First-principles data

crystal  symmetry  case  method  remark  result  experiment
delta′-niobium mononitride  P6$_{3}$/mmc, #194  -  r²SCAN  -  mean density of states in a window of roughly ±0.2 eV centred on E$_{F}$ 0.180 states/eV per atom; avg. Fermi velocity v$_{F}$ 4.548 10⁵ m/s  -
PbCdO$_{2}$  P4mm, #99  -  LDA  doubtful  average electron effective mass 0.68 m_e  -
YLu$_{2}$ScO$_{6}$  R3, #146  +0.5% isotropic strain within the (11$\bar{2}$0) plane  GGA-PBEsol  -  volume 14 Å3/atom  -
aluminum antimonide  -  lattice fixed to that of GaSb  revPBE+D3(BJ)  doubtful  average electron effective mass 0.17 m_e  unstrained AlSb (F-43m): electron mass 0.3 m_e (optical)
MgZn  P-6m2  +0.75% biaxial strain in the (0001) plane  PET-MAD-S 1.6 (machine-learned potential)  -  volume 18 Å3/atom  -
Si$_{3}$Ge$_{2}$C$_{3}$  Cmm2, #35  +0.75% isotropic strain within the (001) plane  HSE  -  calculated direct gap E$_{g}$,dir 0.425 eV  -
Ba4Ti3O10  Cmce  -  GGA-PBEsol  -  calculated band gap 1.9 eV  -
Mg2CdSnO4  Pm  -  r²SCAN  doubtful: it includes the strain energy of another functional's geometry  heat of formation -1.9 eV atom⁻¹  -
1T-PtSe2  P-3m1  -  PBE+D3(BJ)  doubtful  mean density of states in a window of roughly ±0.2 eV centred on E$_{F}$ 0.239 states/eV per atom; avg. Fermi velocity v$_{F}$ 4.360 10⁵ m/s  -
HZO  P2$_{1}$/c, #14  -  SevenNet-0 (machine-learned potential)  -  volume 13 Å3/atom  -
BaMn$_{4}$O$_{8}$  R$\bar{3}$m, #166  -  GGA-PBE  -  magnetization M 0.8 Bohr magnetons per atom  -
TiVC$_{2}$  R$\bar{3}$m, #166  -  WC  doubtful: it includes the strain energy of another functional's geometry  heat of formation -0.8 eV atom⁻¹  -
KBiO$_{2}$  R$\bar{3}$m, #166  -  GGA-PBE  -  length of lattice vector a 3.627 Å; unit cell dimension c 18.98 Å; calculated density 6.455 g cm⁻³; ⟨d$_{NN}$⟩ 2.546 Å  -
rubidium potassium iodide RbK5I6  C2/m  -  PBE+D3(BJ)  -  heat of formation -1.9 eV atom⁻¹  -
chalcopyrite silver aluminium telluride  -  +3% strain along [100], no Poisson relaxation  LDA  without LO-TO splitting  highest Γ-point phonon frequency 304 cm^-1  -
InGa2Al3N6  Cm  -  GGA-PBEsol  -  heat of formation -1.0 eV atom⁻¹  -
Y$_{2}$Ga$_{2}$AlN$_{5}$  R3m, #160  -  LDA  -  m$_{h}$* (harmonic average over directions) 0.468 m_e  -
CoFe  C2/m  -  r²SCAN  doubtful: it includes the strain energy of another functional's geometry  heat of formation -0.1 eV atom⁻¹  -
NaMgAs  P4/nmm  -  r²SCAN  -  lowest zone-centre optic mode frequency (negative when imaginary) 80.80 cm^-1; mean electronic dielectric constant ε$_{∞}$ 6.661; polarization-averaged long-wavelength refractive index 2.581  -
Cs$_{2}$PbSnBr$_{6}$  Fm$\bar{3}$m, #225  uniaxially strained by -0.8% along [001]  GGA-PBEsol  -  calculated band gap 0.7 eV  -
LaAgSTe  P21/c  -  MACE-MPA-0 (machine-learned potential)  -  heat of formation -1.3 eV atom⁻¹  -
HfTiV$_{2}$O$_{8}$  C222, #21  -  rSCAN  -  magnetization M 0.2 Bohr magnetons per atom  -
alpha-boron  R$\bar{3}$m, #166  [1$\bar{1}$00], [0001] shear strain component = +3.6%  WC  -  average electron effective mass 0.67 m_e  unstrained B (β-rhombohedral, R-3m): electron mass 4.5 m_e
SrHgPBr  Pmm2, #25  -  HSEsol  -  calculated direct gap E$_{g}$,dir 1.612 eV  -
Fe$_{2}$Co$_{2}$BC  Pm, #6  uniaxially strained by -1.5% along [100]  PET-OMat-S (machine-learned potential)  -  total energy per atom referenced to zero strain 0.991 meV atom⁻¹; uniaxial stress (+ tensile, − compressive) -2.226 GPa  -
ScB$_{3}$N$_{4}$  Imm2, #44  -  rVV10  -  volume 10 Å3/atom  -
calcite-type vanadium borate  -  -  HSE03  -  magnetization M 0.4 Bohr magnetons per atom  net moment 0.362 μB/atom (from static magnetisation)
Ca$_{2}$SnGeF$_{8}$  P4mm, #99  lattice fixed to that of Sr$_{2}$SnGeF$_{8}$  PBE0@PBE  -  calculated direct gap E$_{g}$,dir 5.812 eV  -
Sr$_{2}$TiRuO$_{6}$  P4/mmm, #123  at 2 GPa  GGA-PBE  -  length of lattice vector a 3.913 Å; unit cell dimension c 7.908 Å; calculated density 5.762 g cm⁻³; ⟨d$_{NN}$⟩ 2.112 Å; smallest first-neighbour distance of strontium 2.754 Å; maximum distance from Sr to its first-shell neighbors 2.809 Å  -
HfTi$_{3}$N$_{4}$  P4/mmm, #123  -  GGA-PBEsol  -  length of lattice vector a 3.052 Å; unit cell dimension c 8.570 Å; calculated density 7.864 g cm⁻³; ⟨d$_{NN}$⟩ 2.086 Å  -
Cu4BN2Cl  P4/mmm  -  PET-OMat-S (machine-learned potential)  -  lowest zone-centre optic mode frequency (negative when imaginary) 46.29 cm^-1  -
CsNa3Se6  Cm  -  PET-MAD-S 1.6 (machine-learned potential)  without LO-TO splitting  highest Γ-point phonon frequency 257 cm^-1  -